Computed values

Within PBE+D3(BJ), PtS8Sn2Ti [P2/m, No. 10] is found to have a volume of 20.2 Å³/atom.
Within r²SCAN, Al3Cu4Ru3 [Pm, No. 6] is found to have a volume of 12.8 Å³/atom.
Bi4GeTe7 [P-3m1, No. 164] was studied in vdW-DF-cx, where its volume equals 33.3 Å³/atom.
CSiTiW [R3m, No. 160] was studied in GGA-PBEsol, where its volume equals 12.8 Å³/atom.
Within GGA-PBE, CHfNTi [R3m, No. 160] is found to have a volume of 11.1 Å³/atom.
hexagonal gallium nitride was studied in GGA-PBE, where its volume equals 11.9 Å³/atom. Measurements on it find a volume of 11.52 Å³/atom (diffraction).
Within PET-MAD-S 1.6 (machine-learned potential), ordered Ba0.5Sr0.5Pt5 [P6/mmm, No. 191] (-1% biaxial strain in the (0001) plane) is found to have a volume of 18.7 Å³/atom.
NbCoP [Pnma] was studied in GGA-PBE, where its volume equals 12.9 Å³/atom.
ordered Mg0.2Zn0.8S0.6Se0.4 [R3m, No. 160] (+2.4% uniaxial strain along [1-100]) was studied in AM05, where its volume equals 22.1 Å³/atom.
Within r²SCAN, niobium indium carbide MAX phase is found to have a volume of 15.8 Å³/atom.
Within PET-MAD-S 1.6 (machine-learned potential), AuBiHg2 [F-43m, No. 216] is found to have a volume of 24.0 Å³/atom.
Within rev-vdW-DF2, O3Pb2SSr2 [Fmm2, No. 42] (+1.6% biaxial strain in the (001) plane) is found to have a volume of 21.4 Å³/atom.
Within DFT-LDA, Ge2InScTe5 [P3m1, No. 156] is found to have a volume of 27.3 Å³/atom.
Li2NiHfS4 [P2/m] was studied in GGA-PBEsol, where its volume equals 16.4 Å³/atom.
BrFRb2 [P4/mbm, No. 127] was studied in WC, where its volume equals 29.5 Å³/atom.
Cd2ZnTe3 [Cm] (Cm order) was studied in bond-order (force field), where its volume equals 31.7 Å³/atom.
Within GGA-PBE, AgF3Rb [Pm-3m, No. 221] (started as Pm-3m) is found to have a volume of 17.6 Å³/atom. Measurements on AgF3Rb (I4/mcm) find a volume of 16.94 Å³/atom (diffraction).
Hf3S4Se2 [Cm, No. 8] was studied in PBE+D3(BJ), where its volume equals 22.5 Å³/atom.
SiO2 [P6222] was studied in WC, where its volume equals 13.9 Å³/atom. Experiment gives SiO2 (P6222) a volume of 13.23 Å³/atom (diffraction).
Within WC, tin carbide (SnC) [P63mc, No. 186] (+1.5% uniaxial strain along [1-100]) is found to have a volume of 16.5 Å³/atom.
GaMgN4ScSn [Pm, No. 6] was studied in r²SCAN, where its volume equals 13.4 Å³/atom.
ZrO2 [P42/nmc] (-1.5% uniaxial strain along [110]) was studied in GGA-PBEsol, where its volume equals 11.0 Å³/atom. In the lab, unstrained ZrO2 (P42/nmc) shows a volume of 11.13 Å³/atom (diffraction).
CrFePt2 [Pmmm, No. 47] was studied in GGA-PBE, where its volume equals 14.1 Å³/atom.
AlCu [Pm-3m, No. 221] (at 8 GPa) was studied in r²SCAN, where its volume equals 12.2 Å³/atom. When AlCu (C2/m) at ambient pressure is measured, the volume is 14.03 Å³/atom (diffraction).
In2O3 [R-3] was studied in CHGNet 0.3.0+D3(BJ) (machine-learned potential), where its volume equals 13.7 Å³/atom. Experimentally, In2O3 (R-3c) has a volume of 12.61 Å³/atom (diffraction).
Within DFT-LDA, BiNbTe4 [P-6m2, No. 187] is found to have a volume of 28.3 Å³/atom.
Within GGA-PBEsol, ordered Si0.5Ge0.25Sn0.25 [P3m1, No. 156] is found to have a volume of 23.9 Å³/atom.
hexagonal La2O2S [P-3m1] (+2.4% biaxial strain in the (10-10) plane) was studied in GGA-PBEsol, where its volume equals 19.7 Å³/atom. In experiments on unstrained La2O2S (P-3m1), the volume is 19.70 Å³/atom (diffraction).
VTa2NbC4 [Pmm2] (-2.25% uniaxial strain along [100]) was studied in DFT-LDA, where its volume equals 10.2 Å³/atom.
ordered Hf0.25Zr0.5Ti0.25S2 [I-42m, No. 121] was studied in GGA-PBE, where its volume equals 20.5 Å³/atom.
P2PbSi [P3m1, No. 156] (-1.6% biaxial strain in the (0001) plane) was studied in PBE+D3, where its volume equals 25.5 Å³/atom.
hafnium germanate (HfGeO4) [Pmn21, No. 31] was studied in GGA-PBEsol, where its volume equals 17.7 Å³/atom. In the lab, HfGeO4 (I41/a) shows a volume of 10.34 Å³/atom (diffraction).